First-principles data

MgGaAlS2Te2 (P1); SevenNet-0 (machine-learned potential); shear modulus (Hill average) 13.76 GPa; Young's modulus (Hill average) 35.65 GPa; highest zone-centre vibration of the computed cell 380.7 cm⁻¹; Poisson's ratio (Hill average) 0.295; longitudinal speed of sound in a polycrystal 3.529 km/s; transverse speed of sound in a polycrystal 1.902 km/s
V$_{2}$MoFe (Fm-3m, no. 225); vdW-DF (remark: doubtful); mean Fermi velocity 2.149 10⁵ m/s
Al2SnSe (I-42d), +2% biaxial strain in the (110) plane; r²SCAN; energy relative to the unstrained cell 7.268 meV/atom; mean in-plane stress, positive in tension 2.110 GPa
columbite TiO$_{2}$, uniaxially strained by +2.4% along [010]; r²SCAN+D3(BJ)-ATM; energy relative to the unstrained cell 3.946 meV/atom; uniaxial stress, positive in tension 5.126 GPa
Ra2Mg4Se3S3 (C2); MVS; hole mass (harmonic mean over directions) 0.513 m_e
Li6OTe2 (P-3m1); PBEsol+D4; elastic constant C13 21.17 GPa; elastic constant C33 55.26 GPa; elastic constant C44 27.97 GPa; Poisson's ratio (Hill average) 0.236; longitudinal speed of sound in a polycrystal 4.341 km/s; transverse speed of sound in a polycrystal 2.551 km/s
Ti$_{2}$Pt$_{2}$PbSi (R3m, no. 160), keeping the Ti$_{2}$Pt$_{2}$GeSi lattice; GW (G₀W₀@r²SCAN); calculated band gap 1.21 eV
Ta3Rh5 (Amm2); HSE06; volume 15.0 Å³/atom
SrCrF$_{6}$ (P312, no. 149), keeping the SrMoF$_{6}$ lattice; PBEsol; net magnetic moment 0.25 μB/atom
PbHfO$_{3}$ (R3m, no. 160), -0.75% (0001) biaxial strain; WC; energy relative to the unstrained cell 1.514 meV/atom; mean in-plane stress, positive in tension -2.131 GPa
InTaO$_{4}$ (Pnc2, no. 30); r²SCAN; volume 12.1 Å³/atom; vs lab value: InTaO4 (P2/c): volume = 11.98 Å³/atom (diffraction)
KNaSn2Cl6 (R3); rSCAN; calculated band gap 3.63 eV
L12 Pd$_{3}$Sn, +3.6% equibiaxial strain in (001), other strain components zero; r²SCAN (remark: without LO-TO splitting); highest zone-center phonon frequency 167 cm-1
KCa$_{2}$InCl$_{6}$ (R3, no. 146); HSE06; calculated smallest direct gap 4.692 eV
Sc$_{2}$S$_{2}$Te (Immm, no. 71), +4.5% equibiaxial strain in (100), other strain components zero; r²SCAN; energy relative to the unstrained cell 38.64 meV/atom; mean in-plane stress, positive in tension 4.957 GPa
ScGaAlN$_{3}$ (Imm2, no. 44), -2% (001) biaxial strain; LAK; calculated smallest direct gap 2.452 eV